| formula | space group | system | lab value | method | remark | result |
|---|---|---|---|---|---|---|
| ilmenite-type manganese metastannate | R-3, rhombohedral | - | volume = 12.02 Å³/atom (diffraction) | r2SCAN+U+rVV10 | - | mean atomic volume 12.0 Å³ per atom |
| FeSb2Y6 | P-62m, hexagonal | - | - | r2SCAN+rVV10 | - | elastic shear modulus 33 GPa; E 84 GPa |
| ScNiC2 | P4/nmm | - | - | r²SCAN | - | mean atomic volume 10.2 Å³ per atom |
| PbPt5Si | P4/mmm, tetragonal | neutral v(Pt) | - | r2SCAN with the RPA's correction | - | platinum vacancy energy E_vac with the random-phase approximation (RPA) correction 0.50 eV |
| Cu2HfSe3 | Cc | - | - | an optimally tuned hybrid (PBE-based) | - | optimally tuned αSR 24.7 %; quadratic spread of the Wannier function used to tune the functional 3.63 Å² |
| AlOYb3 | Pm-3m, cubic | - | - | r²SCAN | - | density ρ 8.85 g/cm3; signed distance to the hull of all other phases (positive above) -48 meV atom⁻¹; cohesive energy 3.99 eV atom⁻¹; N(EF) 1.59 per eV per atom |
| Bi2OSe2 | P4/nmm, tetragonal | (001) surface | - | r2SCAN+rVV10 | - | electron affinity (semilocal DFT) 4.55 eV; ionisation energy I at the semilocal level 5.52 eV |
| Ca2NiP2Pt | Pmc21, orthorhombic | - | - | r2SCANh | - | calculated minimum direct band gap 0.35 eV; density ρ 5.89 g/cm3; signed distance to the hull of all other phases (positive above) -7 meV atom⁻¹ |
| BiNiO4 | I41md | (100) surface | - | r2SCAN+U | - | NH3 adsorption energy at a metal or metalloid cation site -1.36 eV |
| Na2O7Si2Zn2 | Ama2, orthorhombic | - | - | r2SCAN+rVV10 | - | net magnetization 0.00 Bohr magnetons per atom |
| BNb2S | P63/mmc, hexagonal | - | - | r2SCAN+D4 | - | bulk modulus B 196 GPa |
| half-Heusler PtSnTi | - | - | - | r²SCAN | - | DOS effective mass of electrons mde 1.91 m_e; m*_DOS,h 4.21 m_e; minimum interband spacing to the next-higher band over near-edge electron states 0.00 eV; m*e along the lightest axis 0.82 m_e; m*e along the heaviest axis 0.82 m_e; energy separation between the CBM and the opposite-spin conduction band edge 0.00 eV |
| BaGeTeO6 | P-6c2 | - | - | evGW0 from r2SCAN | - | lowest direct quasiparticle bandgap at the evGW₀ level 6.49 eV |
| Ca2In | Pnma, orthorhombic | - | - | PBEsol | - | E_f -0.40 eV atom⁻¹ |
| La4PbSb2 | I-42d, tetragonal | (312) surface | - | r2SCAN+rVV10 | - | γ_surf 1.00 J/m2 |
| Hf2ZrN4 | Cmcm | (001) surface | - | r²SCAN | - | ionization potential (IP) 5.45 eV |
| CdMg2Te3 | Cmc21, orthorhombic | - | - | r²SCAN | - | mean atomic volume 34.2 Å³ per atom |
| ErKTe2 | R-3m, rhombohedral | - | - | r²SCAN | 4f moments left out | net magnetization 0.00 Bohr magnetons per atom |
| SbSe2 | C2/m, monoclinic | (001) surface | - | band alignment in G0W0 (on r2SCAN's bands) | - | E_vac − E_VBM at the G0W0 level 5.44 eV; EA (G0W0, most stable surface) 4.42 eV |
| Ca2Mg2P3 | C2/m, monoclinic | - | - | r2SCAN+rVV10 | - | bulk modulus B 60 GPa |
| Hg5I2 | C2/m, monoclinic | - | - | r²SCAN | - | E_f -0.17 eV atom⁻¹ |
| Al3Si4Th2 | Cmce, orthorhombic | (110) surface | - | r²SCAN | - | γ_surf 1.05 J/m2 |
| Cu2Si2Zr | I4/mmm, tetragonal | (001) surface, slab: large | - | r²SCAN | - | r²SCAN adsorption energy of CH3 -0.42 eV |
| BST 50/50 | P4/mmm, tetragonal | (100) surface | - | r2SCAN+rVV10 | - | γ_surf 1.39 J/m2 |
| Sc2Se3 | Fddd | Ba on Sc's site | - | a hydrogen-like model (on r2SCAN's band mass) | a hydrogen-like estimate | acceptor transition level relative to the valence band maximum 0.01 eV; deepest defect energy level (above the VBM or below the CBM, whichever is closer) 0.01 eV |
| ternary skutterudite Rh2Ge3S3 | R-3 | - | - | G₀W₀@r2SCAN (with r2SCAN's spin-orbit coupling added) | - | calculated minimum direct band gap (G0W0+SOC) 1.43 eV; smallest vertical gap minus band gap by single-shot GW including spin-orbit effects 0.26 eV |
| Lu12Ta3WO28 | P1 | - | - | r²SCAN | - | bulk modulus B 159 GPa |
| AgBi3 | Imm2, orthorhombic | (010) surface | - | r2SCAN+rVV10 | - | WF 4.08 eV |
| AgCuHgS4Si | I-4, tetragonal | - | - | DD-r2SCANH with spin-orbit coupling | - | difference between the lowest direct and fundamental band gaps (E_dir − Eg) in DD-r2SCANH 0.00 eV |
| lanthanum copper oxytelluride | P4/nmm, tetragonal | - | - | r2SCAN+rVV10 | - | mean atomic volume 20.1 Å³ per atom |
| Ge2NbZr2 | P4/mbm, tetragonal | - | - | r²SCAN | - | density ρ 7.55 g/cm3; signed distance to the hull of all other phases (positive above) 17 meV atom⁻¹; cohesive energy 5.95 eV atom⁻¹; N(EF) 0.38 per eV per atom |
| As2NiO6 | P-31m, trigonal | - | - | r²SCAN | - | E_f -1.31 eV atom⁻¹ |